{"compound": "W4S3Se5", "space_group": "Pm", "system": "-1.6% biaxial strain in the (001) plane", "method": "rev-vdW-DF2", "remark": "doubtful", "effective mass of electrons [m_0]": 0.45}
{"compound": "triclinic Sn2VTe4", "space_group": "P-1, no. 2", "method": "PET-OMat-S (machine-learned potential)", "V/N [Å³ per atom]": 30.1}
{"compound": "LiAgWO4", "space_group": "I-4", "method": "mBEEF", "effective mass of electrons [m_0]": 0.75}
{"compound": "monoclinic Sc2Au2In3", "space_group": "C2/m, no. 12", "method": "r2SCAN", "volumetric mass density [g/cm^3]": 8.988, "average nearest-neighbour interatomic distance [Å]": 2.854, "cell parameter a [Å]": 8.208, "b lattice parameter [Å]": 4.737, "c lattice constant [Å]": 8.342, "β (conventional cell) [°]": 109.3}
{"compound": "trigonal MoCrGaC", "space_group": "P-3m1, no. 164", "method": "PBEsol+DMFT", "largest local d moment surviving at long times in the paramagnet [Bohr magnetons]": 0.434, "largest equal-time local magnetic moment of any d shell [Bohr magnetons]": 1.981, "mass enhancement factor": 1.279}
{"compound": "rhombohedral LaSn2BiO6", "space_group": "R-3, no. 148", "system": "+0.5% strain applied along the [11-20] axis", "method": "PBEsol", "energy relative to the unstrained structure [meV per atom]": 0.046, "axial stress under uniaxial loading (tensile positive) [GPa]": 0.279}
{"compound": "rhombohedral Ga6AsSb5", "space_group": "R3, no. 146", "method": "r2SCAN", "formation enthalpy [eV/atom]": -0.25}
{"compound": "MnFeCo3Ni3", "space_group": "Cmmm", "method": "HSE06", "remark": "doubtful: it includes the strain energy of another functional's geometry", "formation enthalpy [eV/atom]": -0.14}
{"compound": "normal spinel MgAl2O4", "system": "+0.75% strain applied along the [111] axis", "method": "HSE06", "V/N [Å³ per atom]": 9.5, "experimental value": "unstrained MgAl2O4 (Fd-3m): volume = 9.87 Å³/atom (diffraction)"}
{"compound": "orthorhombic Mn3Sn2", "space_group": "Pnma, no. 62", "system": "sheared by +3.6% between the [100] and [010] axes", "method": "r2SCAN", "average DOS within approximately ±0.4 eV of the Fermi level [states/eV per atom]": 0.598, "spin polarization near the Fermi level [%]": -44.09, "largest local magnetic moment (spin contribution) [Bohr magnetons]": 3.809, "experimental value": "unstrained Mn3Sn2 (Pnma): ordered moment = 2.3 μB (powder, for Mn, neutron diffraction at low temperature)"}
{"compound": "tetragonal TaMoCo4Al2", "space_group": "P4/mmm, no. 123", "system": "+0.75% biaxial strain parallel to (001)", "method": "PBEsol", "cell parameter a [Å]": 4.161, "c lattice constant [Å]": 5.820, "volumetric mass density [g/cm^3]": 9.338, "average nearest-neighbour interatomic distance [Å]": 2.533, "minimum first-shell distance around Mo [Å]": 2.528, "maximum first-shell bond length around molybdenum [Å]": 2.528}
{"compound": "YFeIn", "space_group": "C2/m", "system": "at 6 GPa", "method": "PBEsol+DMFT", "largest local d moment surviving at long times in the paramagnet [Bohr magnetons]": 0.604, "largest equal-time local magnetic moment of any d shell [Bohr magnetons]": 1.843, "mass enhancement factor": 1.727}
{"compound": "2H-WS2", "method": "DD-r2SCANH", "computed band gap [eV]": 1.66, "experimental value": "band gap = 1.4 eV (bulk, indirect)"}
{"compound": "triclinic C6H14P4O4Te2", "space_group": "P-1, no. 2", "system": "-2.4% biaxial strain parallel to (001)", "method": "rVV10", "effective mass of electrons [m_0]": 0.81}
{"compound": "orthorhombic La6In2GaGe", "space_group": "F222, no. 22", "method": "PBEsol", "V/N [Å³ per atom]": 28.7}
{"compound": "trigonal Cr2Al", "space_group": "P-3m1, no. 164", "system": "120° spiral spin structure", "method": "LDA", "computed band gap [eV]": 0.00}
{"compound": "monoclinic C3H9IPb", "space_group": "P2_1/m, no. 11", "method": "LDA", "computed band gap [eV]": 2.78}
{"compound": "C28Cl14O6", "space_group": "P21/c", "method": "rVV10", "V/N [Å³ per atom]": 15.8}
{"compound": "cubic TiCoNiAl", "space_group": "F-43m, no. 216", "method": "optB86b-vdW", "remark": "doubtful", "magnetization M [Bohr magnetons per atom]": 0.18}
{"compound": "tetragonal AgSc4AlSe8", "space_group": "P-42m, no. 111", "method": "r2SCAN", "remark": "doubtful", "effective mass of electrons [m_0]": 2.94}
{"compound": "monoclinic Na2In2S3Te", "space_group": "C2, no. 5", "system": "with the lattice vectors of Ag2In2S3Te", "method": "AM05", "remark": "doubtful", "harmonic mean of the directional hole effective masses [m_0]": 0.599}
{"compound": "tetragonal MnFeAu4Ga2", "space_group": "P4/mmm, no. 123", "method": "LDA", "remark": "without LO-TO splitting", "maximum zone-center phonon frequency (no LO-TO splitting) [1/cm]": 203}
{"compound": "monoclinic PdPtSi2S6", "space_group": "Cm, no. 8", "method": "rev-vdW-DF2", "formation enthalpy [eV/atom]": -0.62}
{"compound": "tetragonal LaZn3Al", "space_group": "I4mm, no. 107", "system": "-1.6% strain applied along the [110] axis", "method": "r2SCAN", "mean transverse strain ε_trans [%]": 0.452}